First-principles data

Calculations on a (110) thin film of indium bismuthide (InBi) (thickness ≈ 10 Å, As substituted for the outermost Bi) with HSE06 yield a computed lowest direct bandgap of 0.406 eV.

With LDA, we obtain for ZrTi₂GeO₈ [Pm, #6] a computed widest DOS gap near the Fermi level E_F of 2.872 eV and a computed HOMO-LUMO gap of 2.872 eV.

With PBE, we obtain for a (112̄0)-oriented ZnSiSe₃ surface [R3c, #161] (slab thickness = 6.5 Å) (remark: doubtful: the cells may differ in a second way, such as a distortion that only some of them made, so their differences needn't come from the stated change) a VBM depth below vacuum of 5.41 eV.

Calculations on the (11-20) surface of MnHgSSe [P3m1] (8.3 Å film) with PBE yield a VBM depth below vacuum of 4.98 eV.

Calculations on Cu3TaSe4 [P-43m] with PBEsol yield a computed widest DOS gap near the Fermi level E_F of 1.550 eV and a computed HOMO-LUMO gap of 1.550 eV. When it is measured, the band gap is 2.35 eV (sulvanite).

Calculations on a neutral titanium vacancy defect (site 2 of 2) in Ti₂Mo₂C₃ [R3m, #160] (pure-element reservoirs, 28-atom supercell) with LDA (remark: doubtful: it includes the strain energy of another functional's geometry) yield an E_form of 4.13 eV.

With PBE+D3(BJ), we obtain for a nanosheet of ordered GaSe₀.₅S₀.₅ [P6₃mc, #186] (number of layers: 2) a computed lowest direct bandgap of 1.782 eV.

With WC, we obtain for Co4CuAg3 [P-6m2] an average DOS within approximately ±0.4 eV of the Fermi level of 1.060 states/eV per atom, a DOS spin polarization near E_F of -70.05 % and a maximum site-projected spin moment of 1.695 Bohr magnetons.

Calculations on neutral molybdenum on the tungsten site in WMoSe₂Te₂ [P6̄m2, #187] ((0001) biaxial strain ε = -0.75% (indexed on the ordered crystal's axes), 24 atoms per cell) with HSE03 (remark: doubtful: the step to a band edge, which was taken from another method's bands, may not hold here) yield a computed widest DOS gap near the Fermi level E_F of 0.807 eV and a computed HOMO-LUMO gap of 0.807 eV.

With PBEsol, we obtain for ordered Mg₀.₈Zn₀.₂O [C2/m, #12] a lowest zone-center optical phonon frequency (negative if imaginary) of 146.2 1/cm.

Calculations on a (112̄0)-oriented TiAlO₃ surface [R3c, #161] (slab thickness = 5.0 Å) with PBEsol yield an average DOS within approximately ±0.2 eV of the Fermi level of 0.285 states/eV per atom, a DOS spin polarization near E_F of 99.58 % and a maximum site-projected spin moment of 0.725 Bohr magnetons.

Calculations on a (110) thin film of rhodium (Rh) (thickness ≈ 8 Å, Fe substituted for the outermost Rh) with rev-vdW-DF2 yield a net spin moment of 1.19 Bohr magnetons per atom.

Calculations on a (112̄0)-oriented NaNCO surface [R3m, #160] (slab thickness = 6.9 Å) with LDA yield a mean nearest-neighbour (NN) spacing of 1.467 angstrom, a separation of the film's two opposite outermost atomic planes of 5.393 angstrom and a closest atom–atom distance of 1.184 angstrom.

Calculations on Cu3Au-type NaPb₃ with PBE (remark: doubtful) yield an average v_F of 6.021 10⁵ m/s.

Calculations on Bi2O2BrCl [Imma] with r2SCAN+D3(BJ) yield an average volume per atom of 19.9 Å3/atom.

Calculations on TiSiC2 [P63mc] with PBEsol yield an electron band mass of 0.36 m_e.

Calculations on a nanosheet of rhombohedral molybdenum disulfide (number of layers: 3) with non-SCC DFTB+LJ (tight binding) yield a direction-averaged hole mass m_h (harmonic mean) of 0.611 m_e.

With r²SCAN, we obtain for a sheet of InGaS2 a VBM depth below vacuum of 6.62 eV.

Calculations on In substituting for Ge in Ti3VSi2Ge2 [Pmmm] (1 in 8) with PBE yield an average DOS within approximately ±0.4 eV of the Fermi level of 0.705 states/eV per atom.

Calculations on a (001)-oriented WMo₂Si₆ surface [Immm, #71] (slab thickness = 14.4 Å) with PBEsol yield an average DOS within approximately ±0.2 eV of the Fermi level of 0.427 states/eV per atom.

With PBE0@PBE, we obtain for a nanosheet of delta-gallium selenide [P6₃mc, #186] (number of layers: 2) a computed lowest direct bandgap of 2.919 eV. Experimentally, GaSe (P63mc) has a band gap of 3.5 eV (film, 1 layer, 77 K, scanning tunnelling spectroscopy).

With r²SCAN, we obtain for substitutional nitrogen on the oxygen site (site 1 of 3) in ordered Ge₀.₂₅Si₀.₇₅O₂ [C2/m, #12] (12.5% N doping) a total spin magnetic moment of the cell of 1 Bohr magnetons and a maximum site-projected spin moment of 0.602 Bohr magnetons.

With r2SCAN+D3(BJ), we obtain for a nanosheet of ordered WSe₁.₅S₀.₅ [Cm, #8] (1 layer thick) (remark: doubtful) a VBM depth below vacuum of 5.59 eV.

With r²SCAN, we obtain for GeSiO4 [P21] a length of lattice vector a of 4.951 angstrom, a unit-cell edge length b of 8.369 angstrom, a unit-cell edge length c of 5.095 angstrom, a crystallographic density D_x of 2.962 g cm⁻³, a mean nearest-neighbour (NN) spacing of 1.632 angstrom and a lattice angle β of the conventional cell of 119.0 degrees.

Calculations on a (010)-oriented HfSnO₄ surface [Pnc2, #30] (slab thickness = 4.9 Å) with vdW-DF-C09 (remark: doubtful: it includes the strain energy of another functional's geometry) yield a surface energy per unit area of 2.16 J/m2.

With PBEsol, we obtain for a neutral Y vacancy (site 1 of 2) in Sc4Y3N7 [C2/m] (42-atom cell) (remark: doubtful: the moment doesn't fit the electron count, so bands are partly filled on this k-mesh) a total spin magnetic moment of the cell of 1.355 Bohr magnetons and a maximum site-projected spin moment of 0.201 Bohr magnetons.

With PBE, we obtain for a (0001)-oriented alpha-quartz germanium dioxide surface (slab thickness = 11.4 Å) (remark: doubtful: it includes the strain energy of another functional's geometry) a surface energy per unit area of 0.63 J/m2.

With HSE06, we obtain for the (11-20) surface of Al3P2As [P3m1] (5.9 Å film) a CBM depth below vacuum of 4.98 eV.

With GFN1-xTB (tight binding), we obtain for Mo₃ReS₈ [Pmm2, #25] (remark: doubtful: it relaxed to a cell whose proportions differ from the given one's by over 8%) an average DOS within approximately ±0.4 eV of the Fermi level of 0.228 states/eV per atom, a G_Hill of 19.41 GPa, an aggregate Young's modulus Y (VRH) of 51.75 GPa and a Poisson's ratio (Voigt–Reuss–Hill average) of 0.333.

With PBEsol, we obtain for a (110)-oriented FeNiB₂ surface [Amm2, #38] (slab thickness = 4.1 Å) an electron work function of 5.39 eV.

Calculations on a (0001)-oriented YbMg₂Sb₂ surface [P3̄m1, #164] (slab thickness = 22.2 Å) with MACE-MPA-0+D3(BJ) (machine-learned potential) yield a surface energy per unit area of 0.82 J/m2.

With MACE-MPA-0 (machine-learned potential), we obtain for a sheet of PdTa2S3Se3 a ΔE_f of -0.79 eV/atom.